Sr2ZrRuO6 (#12), uniaxial strain ∥ [100]: +3%, transverse dimensions constant / MACE-MPA-0 (machine-learned potential) / energy relative to the unstrained cell: 8.710 meV/atom / uniaxial stress, positive in tension: 6.771 GPa
fluorite-type CuAl2 / PET-MAD-S 1.6 (machine-learned potential) / shear modulus (Hill average): 64.39 GPa / Young's modulus (Hill average): 159.4 GPa / elastic constant C11: 168.9 GPa / elastic constant C12: 67.63 GPa / elastic constant C44: 75.60 GPa / Poisson's ratio (Hill average): 0.238 [observed: CuAl2 (I4/mcm): shear modulus 41.4 GPa (4.2 K, ultrasonic pulse-echo), Poisson's ratio 0.34 (4.2 K, ultrasonic pulse-echo); CuAl2 (theta phase, I4/mcm): Young's modulus 109.9 GPa (4.2 K, pulse-echo-overlap ultrasound)]
PbCdH4 (#123), at 6 gigapascals / GGA-PBE / change in volume: -9.273 %
HfZr4C2O3 (#166) / SevenNet-0 (machine-learned potential) / lowest optical phonon at the zone centre (negative if imaginary): 34.82 cm⁻¹
Ag2InGaTe4 (#39) / GGA-PBE / density: 5.636 g/cm³ / mean distance to the nearest neighbour: 2.726 Å / lattice constant a: 9.117 Å / lattice constant b: 9.140 Å / lattice constant c: 12.88 Å
Cs2InAlH6 (#225) / GGA-PBEsol / lattice constant a: 8.645 Å / density: 4.252 g/cm³ / mean distance to the nearest neighbour: 2.125 Å
Sr2RuTaO6 (#123), [110] axis strained uniaxially by +2.25% / DFT-LDA / net moment: 0.1 μB per atom
Mo2Se3Te (#156), biaxial ε_∥ = -1.6%, (0001) plane / PET-MAD-S 1.6+D3(BJ) (machine-learned potential) / volume: 21 Å³ per atom